DFT results

MgZnS2 (space group #115), +2% biaxial strain in the (001) plane, other dimensions held | r²SCAN | calculated direct band gap: 3.019 eV
Al4NP3 (space group #38) | PBEsol | calculated electronic band gap: 0.00 eV
SnCd5Se5Te (space group P3m1) | HSE06 | D(E) averaged from about 0.4 eV below to about 0.4 eV above E_F: 0.102 states/eV per atom
Ga2AsSb (space group #156), at 8 GPa | r²SCAN (remark: without LO-TO splitting) | top zone-centre optical mode: 290 cm^-1
As4O2Se3S (space group #1) | r²SCAN+D4 | m_e*: 0.20 m_e
TiSiC2 (space group Pmn21) | PET-OMAD-S (machine-learned potential) | formation enthalpy: -0.09 eV/atom
Fe2NiSi (space group Imm2) | rev-vdW-DF2 | magnetization M: 1.13 μ_B/atom; vs observed: Fe2NiSi (inverse Heusler, Hg2CuTi type, F-43m): saturation moment per atom = 1.025 μB (SQUID magnetometry)
In3GaSe3S (space group #160) | rVV10 | volume: 28.5 Å3/atom
Mn2AlSi (space group #107) | HSE06 | calculated electronic band gap: 0.00 eV
NiSbO2 (space group #20), +3% uniaxial strain along [100] | MACE-MPA-0 (machine-learned potential) (remark: doubtful: it relaxed to a cell whose proportions differ from the given one's by over 8%) | wavenumber of the lowest-lying optical phonon at the Brillouin zone centre (negative if imaginary): -131.5 cm^-1
AgHg2GaTe4 (space group #121), -2.4% biaxial strain in the (001) plane | PBEsol+D3 | volume: 30.6 Å3/atom
SrGeCl6 (space group #225) | HSE06 | formation enthalpy: -1.37 eV/atom
Sr2AgSi (space group #38) | r²SCAN | formation enthalpy: -0.35 eV/atom
Ba2ZnH6 (space group #164), +2.4% biaxial strain in the (0001) plane | r²SCAN | static k value: 17.1
YAlC (space group Cmcm) | HSE06 | formation enthalpy: -0.51 eV/atom
Li2ZnGeS4 (space group #121), on the lattice of Li2ZnGeSe4 | r²SCAN (remark: without LO-TO splitting) | top zone-centre optical mode: 345 cm^-1
LiScSe2 (space group #164) | rSCAN | hole effective mass (harmonic mean over directions): 0.391 m_e
InGaB2Sb4 (space group #38) | PBEsol (remark: without LO-TO splitting) | top zone-centre optical mode: 502 cm^-1
MgZn2Se3 (space group #156) | PET-OMat-S (machine-learned potential) | polycrystalline shear modulus in the Voigt-Reuss-Hill approximation: 22.46 GPa | Hill-averaged Young's modulus: 58.80 GPa | C11: 86.95 GPa | C12: 35.58 GPa | C13: 30.40 GPa | C33: 94.55 GPa
SiSSe (space group #65), at 4 GPa | rVV10 | calculated electronic band gap: 1.62 eV
YB6 (space group #221) | HSE06+SOC | calculated electronic band gap: 0.00 eV
Heusler Co2FeSi | HSE06 | wavenumber of the lowest-lying optical phonon at the Brillouin zone centre (negative if imaginary): 254.0 cm^-1
Y2VCu3 (space group R-3m) | r²SCAN | density: 6.472 g/cm³ | mean nearest-neighbor separation: 2.820 Å | a-axis length: 5.338 Å | c lattice constant: 13.08 Å | avg. NN distance at the Cu site (12 neighbors): 2.900 Å
Ir2CuNi (space group I-4m2) | r²SCAN | wavenumber of the lowest-lying optical phonon at the Brillouin zone centre (negative if imaginary): 139.6 cm^-1
BaSrAl4S4Se4 (space group #21), at 4 GPa | PET-OMAD-S (machine-learned potential) (remark: without LO-TO splitting) | top zone-centre optical mode: 492 cm^-1
SnHg2TeSSe (space group #4), at 1 GPa | PBEsol (remark: doubtful: the gap is so narrow that the bands may be crossed or inverted) | calculated electronic band gap: 0.09 eV
Sr2AuN (space group #166) | PBEsol+D3 | formation enthalpy: -0.67 eV/atom
Al4CO4 (space group Cmc21), -2% uniaxial strain along [010] | HSE06 | calculated electronic band gap: 5.16 eV
Ag2Zn (space group I4/mmm), -1.2% biaxial strain in the (100) plane | HSE12s | volume: 16.7 Å3/atom
Al4As3Sb (space group #25), -0.5% biaxial strain in the (001) plane | PBEsol (remark: without LO-TO splitting) | top zone-centre optical mode: 373 cm^-1
Cu2ScAlCl8 (space group #5) | r²SCAN+D3(BJ) (remark: doubtful) | hole effective mass (harmonic mean over directions): 5.987 m_e
RbAlSi (space group #194), on the lattice of KAlSi | PET-OMat-S+D3(BJ) (machine-learned potential) (remark: without LO-TO splitting) | top zone-centre optical mode: 443 cm^-1